Simulation summary

## monoclinic NaAsS2 [P21/c]
DFT (LDA) results
ΔH_f: -0.62 eV atom⁻¹

## SrGa2S4 [Fddd]
DFT (LDA) results
ΔH_f: -1.23 eV atom⁻¹

## enargite-type Cu3PS4
BLYP results
ΔH_f: -0.28 eV atom⁻¹

## CaTi2O4-type MgCr2O4
vdW-DF-cx results
incompressibility: 195 GPa
experiment: bulk modulus 185.4 GPa (with its pressure derivative fixed at 4, by x-ray diffraction under pressure)

## monoclinic Mg48Si34O85(OH)62 [Pm]
r2SCANh results
a: 7.262 Å
unit-cell parameter b: 9.218 Å
lattice parameter c: 43.315 Å
β: 91.34 deg

## trirutile NiTa2O6
r2SCAN+U results
average volume per atom: 11.3 A^3/atom
experiment: volume 11.33 Å³/atom (diffraction)

## CaC2-type LuC2
PBE0 results
a: 3.576 Å
lattice parameter c: 6.024 Å
experiment: a = 3.563, c = 5.964 Å (CaC2 type, 297 K, neutron diffraction)

## cotunnite-type CaH2
DFT-r2SCAN results
calculated minimum direct band gap: 4.22 eV

## trigonal Cs3Sb2Br9 [P-3m1]
rev-vdW-DF2 results
average volume per atom: 37.0 A^3/atom
experiment: volume 37.80 Å³/atom (diffraction)

## orthorhombic perovskite SmScO3
r2SCAN+D4 results
incompressibility: 180 GPa

## layered LiVO2
revPBE results
calculated energy band gap: 0.00 eV

## Ca3Cr2Si3O12 garnet
rev-vdW-DF2 results
incompressibility: 153 GPa
experiment: bulk modulus 162 GPa (uvarovite, adiabatic)

## tetragonal Ba2Cu3O4Cl2 [I4/mmm]
SCAN results
ΔH_f: -1.81 eV atom⁻¹

## alpha′-NaV2O5
r2SCANh results
remark: in its own antiferromagnetic order
magnetic moment per atom: 0.00 μ_B/atom

## rock-salt ThN [Fm-3m]
LAK results
average volume per atom: 17.8 A^3/atom
experiment: volume 17.01 Å³/atom (diffraction)

## hcp Ho [P63/mmc]
DFT-PBEsol results
average volume per atom: 29.6 A^3/atom
experiment: volume 31.12 Å³/atom (diffraction)